We ran PET-OMat-S (machine-learned potential) on a (010)-oriented ScAlN2 surface (Pmmn) (4.4 Å thick layer) and found that its surface energy is 0.96 J/m².
When the (001) surface of WMo2 (Fmmm) (13.3 Å film) is calculated with PBEsol, the surface energy is 3.17 J/m².
We ran PBE on Zr4Al2CO (P-3m1) and found that its density of states within about 0.4 eV of the Fermi level is 0.446 states/eV per atom.
We ran HSE06 on a (100)-oriented ZrTiO4 surface (I-4m2) (5.9 Å thick layer) and found that its calculated band gap is 4.19 eV. When bulk ZrTiO4 (alloy, Pbcn) is measured, the band gap is 3.65 eV (diffuse reflectance at room temperature).